DFT results

Crystal & Symmetry & Theory & Remark & Result & measured \\
\hline
zircon-type holmium orthovanadate & - & HSE06 hybrid DFT & 4f levels left out & computed minimum direct band gap 4.48 eV & band gap 3.79 eV (optical absorption) \\
Sr2PbFeO6 & I4/m & r2SCAN+U & - & computed minimum direct band gap 0.78 eV & - \\
Li4Ti3O8 & C2/m & r2SCANh & - & computed minimum direct band gap 3.62 eV; density ρ 3.51 g/cm³; energy relative to the most stable decomposition products 68 meV atom⁻¹ & - \\
CoRuSi2 & P21 & r2SCAN meta-GGA & - & computed minimum direct band gap 0.12 eV & - \\
K2CuRhCl6 & P4/mnc & HSEsol & - & computed minimum direct band gap 2.17 eV; density ρ 3.44 g/cm³; energy relative to the most stable decomposition products 28 meV atom⁻¹ & - \\
melilite-type Sm2Be2SiO7 & - & HSE06 hybrid DFT & 4f levels left out & computed minimum direct band gap 6.87 eV & - \\
K2Na2BeP2 & R-3m & HSEsol & - & computed minimum direct band gap 1.59 eV; density ρ 1.69 g/cm³; energy relative to the most stable decomposition products 34 meV atom⁻¹ & - \\
Fe2UO6 & P21/c & r2SCAN meta-GGA & - & computed minimum direct band gap 1.62 eV & - \\